| formula | space group | system | lab value | method | remark | result |
|---|---|---|---|---|---|---|
| hexagonal MgZrHg6 | P-6m2, No. 187 | - | - | PET-OMat-S (machine-learned potential) | - | volume 22.4 Å³ per atom |
| trigonal SnSi2Ge3 | P3m1, No. 156 | - | - | PET-OMat-S (machine-learned potential) | without LO-TO splitting | highest zone-center phonon frequency 377 cm⁻¹ |
| monoclinic Au3Al2GaSe6 | Cm, No. 8 | - | - | PBEsol | - | density of states within about 0.4 eV of the Fermi level 0.264 states/eV per atom |
| FeCoPtNi | Pmmm | +2% uniaxial strain along [010], other dimensions held | unstrained Fe0.25Co0.25Ni0.25Pt0.25 (alloy, Fm-3m): saturation moment per atom = 1.464 μB (magnetization isotherm at 50 K) | PBE | - | net magnetic moment 1.40 μB per atom |
| M-type LuTaO4 | - | - | LuTaO4 (P2/c): volume = 11.92 Å³/atom (diffraction) | PBEsol | - | volume 11.8 Å³ per atom |
| rhombohedral ordered MnSi0.25Ge0.75 | R3, No. 146 | +3% biaxial strain in the (11-20) plane | - | PET-OMat-S (machine-learned potential) | - | volume 13.7 Å³ per atom |
| rhombohedral SnSi4CGe4 | R3m, No. 160 | - | - | PET-MAD-S 1.6 (machine-learned potential) | - | bulk modulus 81 GPa |
| YSc6InN8 | C2/m | at 3 GPa | - | PET-MAD-S 1.6 (machine-learned potential) | - | volume 11.7 Å³ per atom |
| trigonal Sc2Ge2Te5 | P-3m1, No. 164 | -1.5% biaxial strain in the (0001) plane | - | rev-vdW-DF2 | - | volume 28.0 Å³ per atom |
| rhombohedral Li2TaAsO6 | R-3, No. 148 | - | - | PBE | - | lowest optical phonon at the zone centre (negative if imaginary) 66.83 cm⁻¹ |
| orthorhombic ordered Hf0.25Zr0.75O2 | Amm2, No. 38 | - | - | PET-OMAD-S (machine-learned potential) | - | volume 11.0 Å³ per atom |
| tetragonal Al3PAs2 | I-4m2, No. 119 | +3.6% uniaxial strain along [001] | - | PBE | - | mean transverse strain -1.090 % |
| trigonal Zn6S5Se | P3m1, No. 156 | +0.75% biaxial strain in the (0001) plane | - | PET-OMat-S (machine-learned potential) | - | energy relative to the unstrained cell 1.020 meV/atom; mean in-plane stress, positive in tension 1.036 GPa |
| Cd4PTe2Br | Pmm2 | +2.4% uniaxial strain along [100], other dimensions held | - | PBE | - | theoretical smallest direct gap 0.376 eV |
| orthorhombic MgV2O4 | Imma, No. 74 | - | - | PBE | - | net magnetic moment 0.57 μB per atom |
| tetragonal Hf2ZrSiO8 | I-4m2, No. 119 | +0.75% biaxial strain in the (001) plane | - | r2SCAN | - | mean electron effective mass 0.64 electron masses |
| monoclinic Ga5AlN3Sb3 | Pm, No. 6 | +2% biaxial strain in the (010) plane, other dimensions held | - | PBE | - | theoretical band gap 0.00 eV |
| β-Ag2HgI4 | - | +2.4% biaxial strain in the (001) plane | - | GFN1-xTB (tight binding) | - | energy relative to the unstrained cell 2.887 meV/atom; mean in-plane stress, positive in tension 0.497 GPa |
| fluorite-type CoSi2 | Fm-3m | - | CoSi2 (Fm-3m): bulk modulus = 158 GPa (298 K, 660 Å film on Si(100), from fitted C11 and C12, Brillouin scattering) | PW91 | - | bulk modulus 180 GPa |
| trigonal ordered Ge1.5Si1.5N4 | P3, No. 143 | +1% biaxial strain in the (11-20) plane | - | PBEsol | - | mean electron effective mass 0.38 electron masses |
| cubic Li2O | Fm-3m, No. 225 | +1.2% biaxial strain in the (110) plane | - | WC | - | energy relative to the unstrained cell 1.266 meV/atom; mean in-plane stress, positive in tension 2.166 GPa |
| trigonal Zr3TaAl2C2 | P3m1, No. 156 | +1.5% uniaxial strain along [0001], other dimensions held | - | LAK | - | theoretical band gap 0.00 eV |
| trigonal WNb3Se7Te | P3m1, No. 156 | +1.5% biaxial strain in the (0001) plane | - | PBE+D3(BJ) | - | energy relative to the unstrained cell 4.977 meV/atom; mean in-plane stress, positive in tension 2.593 GPa |
| Hf3Zr2N5 | C2/m | -2.4% uniaxial strain along [001], other dimensions held | - | PBE | - | density of states at the Fermi level 0.297 states/eV per atom; energy relative to the unstrained cell 12.35 meV/atom; uniaxial stress, positive in tension -14.28 GPa |
| tetragonal ordered SrZr0.5Ti0.5O3 | P4/mmm, No. 123 | at 6 GPa | - | PBEsol | - | volume 12.6 Å³ per atom |
| LiGaGe-type LiZnSb | - | at 1.5 GPa | - | r2SCAN | - | volume 19.7 Å³ per atom |
| cubic K2AuAsCl6 | Fm-3m, No. 225 | - | - | PET-MAD-S 1.6 (machine-learned potential) | without LO-TO splitting | highest zone-center phonon frequency 293 cm⁻¹ |
| tetragonal Nb3MoCo8 | P-4m2, No. 115 | at 12 GPa | - | r2SCAN | doubtful: a missing or small moment may come from starting with too little spin, or none | volume 11.7 Å³ per atom |
| GeSi5N8 | Pm | +1.6% biaxial strain in the (010) plane | - | LDA | - | theoretical band gap 3.87 eV |
| cubic LiZnN | P-43m, No. 215 | - | - | PBE | - | hole mass (harmonic mean over directions) 0.361 m_e; shear modulus (Hill average) 65.45 GPa; Young's modulus (Hill average) 161.3 GPa; highest zone-centre vibration of the computed cell 515.4 cm⁻¹; energy relative to the F-43m order 66.81 meV/atom; Poisson's ratio (Hill average) 0.232 |
| Cd3ZnSe4 | P21 | - | - | r2SCAN | - | hole mass (harmonic mean over directions) 0.279 m_e |
| orthorhombic SiC | Pmma, No. 51 | - | - | LDA | - | lowest optical phonon at the zone centre (negative if imaginary) 277.0 cm⁻¹ |